PdNiIn4 (space group #123) was studied in MS-PBEl, where its mean atomic volume equals 20.7 Å^3/atom.

Within EAM (force field), TiCo5 (space group #8) (+1.5% biaxial strain in the (010) plane) is found to have a mean atomic volume of 12.3 Å^3/atom.

Pt2Au3 (space group #166) was studied in rMS-RPBEl, where its mean atomic volume equals 16.2 Å^3/atom.

Zr2Ti2Ru3N7 (space group R3m) was studied in r2SCAN meta-GGA, where its mean atomic volume equals 10.4 Å^3/atom.

BaAl2ZrO6 (space group #155) was studied in r2SCAN meta-GGA, where its mean atomic volume equals 10.8 Å^3/atom.

Within WC, Hf3Ta5N8 (space group #38) is found to have a mean atomic volume of 10.8 Å^3/atom.

Within DFT (PBEsol), Co3Ni (space group #166) (-3% biaxial strain in the (0001) plane) is found to have a mean atomic volume of 9.9 Å^3/atom.

C12H16NiO2S8 (space group P-1) (at 2 GPa) was studied in rVV10, where its mean atomic volume equals 10.9 Å^3/atom. When C12H16NiO2S8 (P-1) at ambient pressure is measured, the volume is 12.35 Å³/atom (150 K, diffraction).

Y4CuZn (space group #123) was studied in OFR2, where its mean atomic volume equals 25.1 Å^3/atom.

In6GaN7 (space group #146) (-1.2% uniaxial strain along [1-100]) was studied in r2SCAN meta-GGA, where its mean atomic volume equals 14.9 Å^3/atom.

TbPtC2 (space group #38) was studied in r2SCAN meta-GGA, where its mean atomic volume equals 14.1 Å^3/atom.

Within PET-OMat-S (machine-learned potential), Ag6Sn (space group #166) is found to have a mean atomic volume of 18.8 Å^3/atom.